First-principles data

According to HSEsol, Cu2 Hg1 S1 Sn1 Te3 in Cm (P = 4.5 GPa) has a mean atomic volume of 25.2 A^3/atom.
At the HISS level, thallium bismuth ditelluride in R3m shows a mean atomic volume of 35.6 A^3/atom.
According to r2SCAN+D3(BJ), S2 Sb2 Te1 in R3̄m (-1.5% (0001) biaxial strain) has a mean atomic volume of 26.4 A^3/atom.
According to SG4, the indium vanadium oxide In₃VO₄ in Imm2 has a mean atomic volume of 17.7 A^3/atom.
At the DFT (LDA) level, Mo4 S7 Te1 in R3m shows a mean atomic volume of 18.1 A^3/atom.
According to DFT-PBEsol, intermetallic GdIr₂Ga₂ in I4/mmm (uniaxial strain ∥ [001]: -2%) has a mean atomic volume of 17.5 A^3/atom.
At the DFT-PBEsol level, zinc-blende scandium(III) nitride shows a mean atomic volume of 14.2 A^3/atom. Experiment gives ScN (Fm-3m) a volume of 11.46 Å³/atom (diffraction).
At the PET-MAD-S 1.6 (machine-learned potential) level, intermetallic RuPb₂ in I4/mcm (P = 1.5 GPa) shows a mean atomic volume of 21.7 A^3/atom.
According to Stillinger-Weber (force field), Cd1 S1 Te2 Zn2 in I4̄m2 (uniaxial strain ∥ [001]: +3%) has a mean atomic volume of 27.2 A^3/atom.
According to vdW-DF-cx, α-stannous sulfide in Pnma (+1.2% (010) biaxial strain) (remark: doubtful: it relaxed to a cell whose proportions differ from the given one's by over 8%) has a mean atomic volume of 23.9 A^3/atom. Measurements on unstrained SnS (Pnma) find a volume of 24.31 Å³/atom (diffraction).
According to PET-OMAD-S (machine-learned potential), iridium (+0.8% (111) biaxial strain) has a mean atomic volume of 14.2 A^3/atom. In the lab, unstrained Ir (Fm-3m) shows a volume of 14.15 Å³/atom (diffraction).
According to DFT-r2SCAN, Ag1 Li1 Se3 Si1 Te1 Zn1 in P1 has a mean atomic volume of 24.7 A^3/atom.
At the SG4 level, the barium lutetium oxide Ba₃Lu₂O₇ in I4/mmm (P = 12 GPa) shows a mean atomic volume of 15.0 A^3/atom.
According to DFT-r2SCAN, CaGa2SiN4 in I-42m (at 6 GPa) has a mean atomic volume of 11.2 A^3/atom.
At the PET-MAD-S 1.6+D3(BJ) (machine-learned potential) level, Cs2 S2 Se2 Sn2 Sr1 in C2/m shows a mean atomic volume of 33.0 A^3/atom.
At the DFT-HSE06 level, Li2GeMoN4 in I-4 (+2% biaxial strain in the (001) plane) shows a mean atomic volume of 12.0 A^3/atom.
At the DFT-HSE06 level, intermetallic MgZnZr₂Bi₂ in Imma shows a mean atomic volume of 23.5 A^3/atom.
At the DFT-PBEsol level, φ-AgIn₂ in I4/mcm (-4.5% (110) biaxial strain) shows a mean atomic volume of 20.9 A^3/atom. Measurements on unstrained AgIn2 (I4/mcm) find a volume of 22.17 Å³/atom (diffraction).
At the PET-OMat-S (machine-learned potential) level, intermetallic Zr₂FeHg in P4/mmm shows a mean atomic volume of 19.1 A^3/atom.
According to DFT-r2SCAN, intermetallic TaPd in P4/nmm (-3% (001) biaxial strain) has a mean atomic volume of 16.1 A^3/atom.
According to SCAN+rVV10, intermetallic Cu₂AuIn in P4/mmm has a mean atomic volume of 14.9 A^3/atom.
At the DFT-PBEsol level, chalcopyrite zinc germanium diphosphide (-0.5% (001) biaxial strain) shows a mean atomic volume of 19.6 A^3/atom. Experiment gives unstrained ZnGeP2 (I-42d) a volume of 20.05 Å³/atom (diffraction).
At the DFT-PBEsol level, K2PdCl3Br in Amm2 shows a mean atomic volume of 29.6 A^3/atom.
At the N12 level, intermetallic YCuZnAl₂ in I4mm shows a mean atomic volume of 17.4 A^3/atom.
According to SevenNet-l3i5 (machine-learned potential), Mo in Fddd has a mean atomic volume of 16.0 A^3/atom. In experiments on Mo (Im-3m), the volume is 15.58 Å³/atom (diffraction).
At the PET-OMat-S (machine-learned potential) level, Al3 As1 N1 P1 in Imm2 shows a mean atomic volume of 17.4 A^3/atom.
According to r2SCAN+D3(BJ)-ATM, the strontium cadmium bismuth fluoride SrCdBiF in P4/nmm (uniaxial strain ∥ [110]: +2%) has a mean atomic volume of 24.3 A^3/atom.
According to rSCAN, NbIrGe in P-6m2 has a mean atomic volume of 15.4 A^3/atom. When NbIrGe (Pnma) is measured, the volume is 15.52 Å³/atom (diffraction).
At the vdW-DF-C09 level, intermetallic AgPt₃ in Pmmm shows a mean atomic volume of 15.5 A^3/atom. Experimentally, AgPt3 (Pm-3m) has a volume of 14.83 Å³/atom (diffraction).
At the DFT-PBEsol level, rutile VO2 in P42/mnm (at 2.5 GPa) shows a mean atomic volume of 9.5 A^3/atom. Measurements on VO2 (P42/mnm) at ambient pressure find a volume of 9.77 Å³/atom (diffraction).
At the DFT-HSE06 level, the cadmium mercury oxide CdHgO₂ in P6₃/mmc shows a mean atomic volume of 16.6 A^3/atom. Experimentally, CdHgO2 (C2/m) has a volume of 15.04 Å³/atom (diffraction).
According to DFT-r2SCAN, the titanium arsenide Ti₄As₅ in I4/m has a mean atomic volume of 18.6 A^3/atom.